- CrFe3O6 (space group No. 146): PBE+U formation energy -1.9 eV/atom
- Zr2PbO3 (space group P-6m2): DFT-PBE (remark: doubtful: it includes the strain energy of another functional's geometry) formation energy -2.1 eV/atom
- Ni5Si3 (space group No. 65): DFT-PBEsol formation energy -0.6 eV/atom
- MgBe2As2 (space group P-3m1): vdW-DF-cx formation energy -0.3 eV/atom
- TiWO5 (space group No. 38): vdW-DF (remark: doubtful: it includes the strain energy of another functional's geometry) formation energy -2.6 eV/atom
- Sn3HgSe4 (space group R-3m): DFT-r2SCAN formation energy -0.3 eV/atom
- Zn4InAlO7 (space group No. 194): DFT (LDA) (remark: doubtful: it includes the strain energy of another functional's geometry) formation energy -2.0 eV/atom
- BaCaPt3O8 (space group No. 160): revTPSS (remark: doubtful: it includes the strain energy of another functional's geometry) formation energy -1.2 eV/atom
- PtAgCuAl (space group Pmmm): DFT-r2SCAN (remark: doubtful: it includes the strain energy of another functional's geometry) formation energy -0.4 eV/atom
- Li4GeS3O (space group No. 36): DFT-PBE formation energy -1.2 eV/atom
- Cu2Ta2O7 (space group C2): rSCAN (remark: doubtful: it includes the strain energy of another functional's geometry) formation energy -2.1 eV/atom
- Ag4TeO5 (space group No. 2): DFT (LDA) (remark: doubtful: it includes the strain energy of another functional's geometry) formation energy -0.6 eV/atom
- RhCoAl2 (space group C2/m): DFT-r2SCAN (remark: not the ground state; doubtful) formation energy -0.5 eV/atom
- ScAlN2 (space group Pmmn): DFT-PBE formation energy -1.5 eV/atom
- Tl2Ga2Se3Te (space group P3m1): PBE+D3(BJ) formation energy -0.3 eV/atom
- Eu2BN2F (space group No. 62): PBE+U formation energy -1.9 eV/atom
- Pb3SSeTe (space group No. 156): LDA+SOC (remark: doubtful: it includes the strain energy of another functional's geometry) formation energy -0.4 eV/atom
- KCoHf2F11 (space group No. 12): PBE+U formation energy -3.7 eV/atom
- TaAl5 (space group P6322): LAK formation energy -0.2 eV/atom
- Sr2Ni5Cd5 (space group No. 187): SevenNet-l3i5 (machine-learned potential) formation energy -0.1 eV/atom
- ZrHfSi2 (space group No. 11): PET-MAD-S 1.6 (machine-learned potential) formation energy -0.9 eV/atom
- PbSrNb2O6 (space group No. 123): PBE+rVV10L (remark: doubtful: it includes the strain energy of another functional's geometry) formation energy -2.5 eV/atom
- Au2ZnSnS4 (space group No. 121): DFT-PBE formation energy -0.2 eV/atom
- ZrTe2 (space group P-3m1): r²SCAN+rVV10 (remark: doubtful: it includes the strain energy of another functional's geometry) formation energy -1.0 eV/atom; vs experimental value: formation enthalpy = -294.1 kJ/mol, or -1.016 eV/atom (powder, 298.15 K, fluorine combustion calorimetry)
- PbSnBr2I2 (space group No. 160): DFT (LDA) (remark: doubtful: it includes the strain energy of another functional's geometry) formation energy -1.0 eV/atom
- Y6InC2Pb (space group No. 123): DFT-r2SCAN (remark: doubtful: it includes the strain energy of another functional's geometry) formation energy -0.7 eV/atom
- CdCrSe2 (space group No. 160): revPBE (remark: doubtful: it includes the strain energy of another functional's geometry) formation energy -0.4 eV/atom
- BaCuGaH6 (space group No. 216): revTPSS (remark: doubtful: it includes the strain energy of another functional's geometry) formation energy 0.0 eV/atom
- MgCdHg3Te5 (space group Imm2): PET-OMat-S (machine-learned potential) formation energy -0.4 eV/atom
- CaZnPt3O8 (space group No. 160): MACE-MPA-0 (machine-learned potential) formation energy -1.2 eV/atom
- TiNbCo6 (space group No. 123): SevenNet-l3i5 (machine-learned potential) formation energy -0.3 eV/atom
- InGa3SeS3 (space group No. 156): PBE+D3(BJ) formation energy -0.6 eV/atom